ordered Ta0.75Nb0.25N (Imm2, No. 44), +0.5% biaxial strain in the (010) plane by DFT (r2SCAN) → lattice constant a 2.958 Å, lattice constant b 11.52 Å, lattice constant c 5.124 Å, density 13.15 g/cm³, mean distance to the nearest neighbour 2.229 Å, shortest distance from Nb to its first shell of neighbours 2.241 Å
CF5NS2 (P-1, No. 2), at 6 GPa by HSE06+D3 → lattice constant a 4.505 Å, lattice constant b 6.709 Å, lattice constant c 7.120 Å, density 2.876 g/cm³, mean distance to the nearest neighbour 1.486 Å, shortest distance from F to its first shell of neighbours 1.563 Å [lab value: CF5NS2 (P-1): a = 4.851, b = 7.407, c = 7.946 Å (single crystal, low-temperature single-crystal X-ray diffraction, on the paper's own axes)]
Br (Cmce, No. 64), at 2 GPa by HSE06+D3 → lattice constant a 6.587 Å, lattice constant b 4.180 Å, lattice constant c 8.540 Å, density 4.514 g/cm³, mean distance to the nearest neighbour 2.308 Å, shortest distance from Br to its first shell of neighbours 2.308 Å [lab value: Br (Cmce): a = 6.598, b = 4.493, c = 8.701 Å (80 K, diffraction, on the paper's own axes); Br2 (orthorhombic, Cmce) at ambient pressure: density 4.2 g/cm³ (0 K)]
In5Ag8Ni (Amm2, No. 38), -0.5% biaxial strain in the (001) plane by DFT (r2SCAN) → lattice constant a 4.580 Å, lattice constant b 3.094 Å, lattice constant c 36.55 Å, density 9.589 g/cm³, mean distance to the nearest neighbour 2.850 Å, shortest distance from Ni to its first shell of neighbours 2.853 Å